Task: estimate the DFT-PBEsol result for orthorhombic TaTiW₂ [Pmmm].
Answer: min. optical phonon freq. at Γ (imag. as negative) 128.0 1/cm

Q: What does DFT-PBE give for ScInSiGeO7 [P1]?
A: The electron effective mass m* is 0.43 mₑ.

Q: What does DFT-PBEsol give for orthorhombic O₈Si₃Sn [Cmmm] (under uniaxial strain of +1.2% in the [100] direction)?
A: The maximum first-shell Si–neighbour separation r_max is 1.907 Å and the strain averaged over the two transverse directions is -0.169 %.

Task: estimate the DFT-r2SCAN result for tetragonal In [I4₁/amd].
Answer: mean atomic volume 27.5 Å³ per atom
When In (I4/mmm) is measured, the volume is 26.02 Å³/atom (diffraction).

Q: What does BLYP give for tetragonal ClPZn₂ [P4̄m2] (fixed Ni₂PCl cell)?
A: The electronic density of states near the Fermi level (within about 0.2 eV) is 0.353 states/eV per atom.

Task: estimate the DFT-PBE result for Ba2FeNbO6 [P4/mmm] (remark: not the ground state).
Answer: mean atomic volume 13.7 Å³ per atom

Task: estimate the PET-MAD-S 1.6 (machine-learned potential) result for Cd4S3Te [P3m1].
Answer: elastic stiffness constant C44 13.55 GPa, ν_VRH 0.367, longitudinal wave speed c_L in a polycrystal 3.818 km s⁻¹, S-wave velocity of the polycrystalline material 1.750 km s⁻¹ and Debye characteristic temperature from elastic data 194.5 K

Task: estimate the DFT-PBEsol result for cubic BiLi₃.
Answer: density ρ 5.133 g cm⁻³, nearest-neighbor distance averaged over all atoms 2.890 Å, lattice constant a 6.675 Å and avg. NN distance at the Bi site (8 neighbors) 2.890 Å
As measured, BiLi3 (Fm-3m) has a density of 5.03 g/cm³ (cubic, X-ray) and a = 6.721 Å (cubic BiF3 type).

Q: What does DFT-PBEsol give for orthorhombic AlAsInSb [Pmm2]?
A: The mean atomic volume is 28.3 Å³ per atom.

Q: What does DFT-PBEsol give for tetragonal AlCNZr [P4/mmm] (biaxial ε_∥ = +1.5%, (001) plane)?
A: The lattice constant a is 3.171 Å, the c is 4.481 Å, the density ρ is 5.316 g cm⁻³, the nearest-neighbor distance averaged over all atoms is 2.240 Å, the minimum first-shell distance around Al is 2.240 Å and the maximum first-shell Al–neighbour separation r_max is 2.242 Å.

Task: estimate the PET-MAD-S 1.6+D3(BJ) (machine-learned potential) result for tetragonal GeHfO₈SiZr [I4̄] (biaxial ε_∥ = +1.6%, (001) plane).
Answer: mean atomic volume 10.2 Å³ per atom

Task: estimate the LDA (VWN) result for tetragonal CoMnPt₆ [P4/mmm].
Answer: total magnetic moment per atom 0.89 μB per atom